Simulation summary

Crystal, Space group, lab value, Functional, R2SCAN gap without the coupling [eV]
LiZn2InS4, "I-42m, no. 121", -, r2SCAN meta-GGA, 2.62
C13H16N6O, "P-1, no. 2", -, r2SCAN meta-GGA, 3.36
Cs2MgCdBr6, "R-3m, no. 166", -, r2SCAN meta-GGA, 3.10
h-tungsten trioxide, "P6/mmm, no. 191", "WO3 (P6/mmm): band gap 2.81 eV (nanostructure, UV-vis diffuse reflectance)", r2SCAN meta-GGA, 0.97
Cs4AuCl3, "Cmmm, no. 65", -, r2SCAN meta-GGA, 3.74
Sr2PtTiO6, "I4/m, no. 87", -, r2SCAN meta-GGA, 1.36
C16H22STi, P-1, -, r2SCAN meta-GGA, 2.72
Na2Cd3Cl8, "C2/m, no. 12", -, r2SCAN meta-GGA, 4.33
Rb2TiCl4F2, "C2/m, no. 12", -, r2SCAN meta-GGA, 2.44
Cs2BeF4, Pnma, -, r2SCAN meta-GGA, 7.86
Ba3AlP3, "Cmce, no. 64", -, r2SCAN meta-GGA, 0.95
C14H12N2NiO4, "P2_1/c, no. 14", -, r2SCAN meta-GGA, 1.80
Sr2PtHfO6, P21/c, -, r2SCAN meta-GGA, 2.21
CsCaYF6, Imma, -, r2SCAN meta-GGA, 6.78
C15H10BrNO2, "Cc, no. 9", -, r2SCAN meta-GGA, 3.09
SbOCl, C2/m, -, r2SCAN meta-GGA, 3.33
BaCo2P2, "P3_221, no. 154", -, r2SCAN meta-GGA, 0.20
Li2GeTeO6, "R3, no. 146", "band gap 4.65 eV (powder, diffuse reflectance)", r2SCAN meta-GGA, 4.10
CaPtH3, "C2/c, no. 15", -, r2SCAN meta-GGA, 1.62
In6WO12, "R-3, no. 148", -, r2SCAN meta-GGA, 2.71
Cu2HgO, I41/amd, -, r2SCAN meta-GGA, 0.97
TlBSe4, "C2/c, no. 15", -, r2SCAN meta-GGA, 1.34
Zn2AlO2N, "Cmc2_1, no. 36", -, r2SCAN meta-GGA, 2.30
LaCuTeS, "R-3m, no. 166", -, r2SCAN meta-GGA, 0.98